compound, symmetry, case, theory, remark, result, measured
Ga1 Ni2 Sb1, Pmn21, +1.2% biaxial strain parallel to (001), DFT-PBEsol, -, V/N 14.8 Å³ per atom, -
B1 Si2 Ta1, P3m1, -, DFT-PBEsol, -, lowest ω_opt(Γ) (< 0 if imaginary) 229.8 cm^-1, -
Bi1 Ga1 In2 O6, R3, -, SevenNet-l3i5 (machine-learned potential), -, formation energy -1.48 eV/atom, -
Al1 Cu1 Ir1, P3m1, cell parameters taken from CoCuAl, DFT-PBEsol, -, N(EF) 0.454 states/eV per atom; average Fermi velocity 5.773 10⁵ m/s, -
Al2 Ga1 Sb3, Imm2, "uniaxial ε_[010] = +2.25%, ε⊥ = 0", DFT-PBEsol, without LO-TO splitting, maximum zone-center phonon frequency (no LO-TO splitting) 305 cm^-1, -
Hf1 Mo1 N3 Nb1, Imm2, -, PET-OMat-S (machine-learned potential), -, formation energy -1.03 eV/atom, -
Ge5 Si11, Pm, -1% biaxial strain parallel to (010), DFT-r2SCAN, -, lattice constant a 6.644 Å; cell parameter along the b axis 3.896 Å; unit cell dimension c 12.69 Å; density ρ 3.397 g/cc; average nearest-neighbor distance ⟨dNN⟩ 2.355 Å; shortest bond length from Ge to its first coordination sphere 2.368 Å, -
Pd, -, -, MEAM (force field), -, Voigt–Reuss–Hill shear modulus 49.76 GPa; polycrystalline Young's modulus (Hill) 137.6 GPa; stiffness matrix element C11 234.7 GPa; stiffness matrix element C12 176.8 GPa; stiffness matrix element C44 71.52 GPa; ν (Hill average) 0.383, "shear modulus 46.1 GPa (fcc), Young's modulus 113 GPa (polycrystal, 291 K, cast, static or longitudinal vibrations), C11 227 GPa (fcc, 300 K), C12 173.5 GPa (single crystal), C44 71.73 GPa (cubic, single crystal, 300 K), Poisson's ratio 0.39 (polycrystal, 295 K)"
Hg1 O3 Zn2, R3, +2.4% biaxial strain parallel to (0001), DFT-PBEsol, -, strain energy 6.034 meV per atom; mean in-plane stress (negative in compression) 3.100 GPa, -
Bi1 Sb1 Te3, Cm, Cm atomic arrangement with 48% mixed pairs, PET-OMat-S+D3(BJ) (machine-learned potential), -, energy measured from that of the Cm ordering with an unlike-pair fraction of 41% 1.418 meV per atom, -
AlGaAs2, Pmn21, -, DFT-PBEsol, -, lattice constant a 4.014 Å; cell parameter along the b axis 6.941 Å; unit cell dimension c 6.600 Å; density ρ 4.453 g/cc; average nearest-neighbor distance ⟨dNN⟩ 2.458 Å; closest interatomic contact involving gallium 2.463 Å, -
Mn4 Pd1 Zn3, Im-3m, -, MACE-MPA-0 (machine-learned potential), -, incompressibility 114 GPa, -
As3 In4 N8 Y1, P3m1, -, MACE-MPA-0 (machine-learned potential), -, V/N 16.2 Å³ per atom, -
C7 Si6 Sn1, I-4m2, "biaxially strained by +2% in the (001) plane, cell otherwise fixed", PET-OMat-S (machine-learned potential), -, strain energy 12.27 meV per atom; mean in-plane stress (negative in compression) 8.404 GPa, -
Mo1 S1 Se1, Cm, "biaxially strained by -3.6% in the (100) plane, cell otherwise fixed", PBE+D3(BJ), doubtful, effective mass of electrons 0.42 m₀, -
B2 AlNi, -, +3% biaxial strain parallel to (111), PET-MAD-S 1.6 (machine-learned potential), -, strain energy 21.38 meV per atom; mean in-plane stress (negative in compression) 9.195 GPa, -
Ga1 N3 Sc1 Y1, P3m1, cell parameters taken from ScInGaN3, GW (G0W0@PBE), -, theoretical minimum vertical band gap 2.528 eV, -
monoclinic ZrO2, P21/c, -, DFT-PBEsol, -, theoretical minimum vertical band gap 3.643 eV, "smallest direct gap 5.3 eV (monoclinic, electron energy loss spectroscopy)"
TiS2, P-3m1, +3% biaxial strain in the (0001) plane, DFT-PBEsol, doubtful, DOS within ~0.2 eV of EF 0.156 states/eV per atom, -
gamma-P3N5, Imm2, at 4 GPa, HSE06@PBE, -, theoretical E_gap 4.17 eV, "P3N5 (amorphous): optical gap 5.1 eV (film, approximate value)"
Cu1 Ni4 Pd1 Sn2, R-3m, -, PW91, -, DOS within ~0.2 eV of EF 0.616 states/eV per atom, -
Co1 Ru1, C2/m, uniaxial strain ∥ [010]: +2.25%, DFT-PBE, -, V/N 12.4 Å³ per atom, -
MnV2O6, C2/m, -, DFT-r2SCAN, -, net magnetization 0.56 μB/atom, -
F5 Ni1 Sc1, Cmcm, -, DFT-r2SCAN, -, net magnetization 0.00 μB/atom, -